DFT results

Crystal, Symmetry, Case, Functional, Remark, Result, measured
MoW3S4O4, "Pm, No. 6", uniaxially strained by -1% along [100], rVV10, without LO-TO splitting, maximum zone-center phonon frequency (no LO-TO splitting) 607 cm⁻¹, -
TiNbC, Cm, -, SevenNet-0 (machine-learned potential), -, V/N 13.8 Å^3/atom, -
Cd3ZnBe4Se8, "P1, No. 1", -, GGA-PBEsol, -, total (electronic + ionic) dielectric constant 9.7, -
Pt2RuV, "P4/mmm, No. 123", -, rev-vdW-DF2+SOC, -, total magnetic moment per atom 0.06 μ_B/atom, -
SiSSe, "Ima2, No. 46", -, r2SCAN+D3(BJ), -, V/N 26.4 Å^3/atom, -
sphalerite-type cadmium selenide, -, uniaxially strained by +3% along [110], N12, -, E(ε) − E(0) 3.381 meV atom⁻¹; stress along the uniaxial loading direction (positive for tension) 1.357 GPa, -
NaF2, "C2/m, No. 12", -, HSEsol, -, computed band gap E_g 2.25 eV, -
IrCoTi2La, "Cmcm, No. 63", -, r²SCAN, -, min. optical phonon freq. at Γ (imag. as negative) 79.07 cm⁻¹, -
Al6Ag, "C2/m, No. 12", -, r2SCAN+SOC, -, V/N 16.2 Å^3/atom, -
PtCaN, "P4_2/mmc, No. 131", +3% (110) biaxial strain, r²SCAN, -, V/N 17.3 Å^3/atom, -
PtBaNa2O4, "I-4m2, No. 119", -, r²SCAN, -, min. optical phonon freq. at Γ (imag. as negative) 41.61 cm⁻¹, -
HgBe3S3Se, "P3m1, No. 156", -, r2SCAN+SOC, -, m_h* (harmonic average over directions) 0.744 m0, -
Mg4Sr2Ba2Si3Ge, "I4mm, No. 107", -, LDA, -, V/N 25.8 Å^3/atom, -
2H-tantalum disulfide, "P6_3/mmc, No. 194", -, rVV10, without LO-TO splitting, maximum zone-center phonon frequency (no LO-TO splitting) 384 cm⁻¹, "highest zone-centre phonon 404 cm⁻¹ (2H, single crystal, 300 K, Raman spectroscopy)"
Ag2YSi2, "I4/mmm, No. 139", -, GGA-PBEsol, -, E_form -0.49 eV atom⁻¹, -
Ir2NbTiY, "I-4m2, No. 119", -, r²SCAN, -, length of lattice vector a 4.349 Å; lattice parameter c 10.48 Å; theoretical density 10.28 g/cc; mean nearest-neighbor separation 2.710 Å, -
Rb2SeCl4IBr, "I4mm, No. 107", +1.2% (110) biaxial strain, r²SCAN, -, length of lattice vector a 7.496 Å; lattice parameter c 10.39 Å; theoretical density 3.405 g/cc; mean nearest-neighbor separation 2.762 Å; shortest Se–neighbor distance in the first coordination shell 2.422 Å; longest Se–X distance (X = first-shell neighbor) 2.767 Å, -
InZnRh2, "P4/mmm, No. 123", -, HSE, -, V/N 14.8 Å^3/atom, -
Zr2Si (dizirconium silicide), "I4/mcm, No. 140", -, HSE, without LO-TO splitting, maximum zone-center phonon frequency (no LO-TO splitting) 342 cm⁻¹, -
Al2Ga2P3N, "R3m, No. 160", -, r²SCAN, -, min. optical phonon freq. at Γ (imag. as negative) 70.01 cm⁻¹, -
B2NP, Pmn21, -, GGA-PBEsol, -, K_0 228 GPa, -
CdGe2SiP4, "Fmm2, No. 42", -, GGA-PBEsol, -, K_0 58 GPa, -
SnPtRh2, "P4/mmm, No. 123", -, r²SCAN, -, E_form -0.33 eV atom⁻¹, -
NiMoHfSi2, "I-4m2, No. 119", constrained to the HfCoNiSi2 lattice, HSE12, -, density of states within about 0.2 eV of the Fermi energy 0.414 states/eV per atom, -